{"formula": "rhombohedral Sb2Se3", "xc": "PBE+D3(BJ)", "average volume per atom [Å3/atom]": 26.3, "measured": "Sb2Se3 (Pnma): volume 26.92 Å³/atom (diffraction)"}
{"formula": "trigonal In2BN3", "sg": "P3m1, trigonal", "xc": "r2SCAN", "directionally averaged hole effective mass (harmonic mean) [m0]": 0.264}
{"formula": "tetragonal Ba2BiNbO6", "sg": "P4/mmm, tetragonal", "xc": "PET-MAD-S 1.6 (machine-learned potential)", "average volume per atom [Å3/atom]": 15.7}
{"formula": "orthorhombic W2In2PC", "sg": "Amm2, orthorhombic", "xc": "PBE+D3(BJ)", "ΔHf [eV per atom]": 0.23}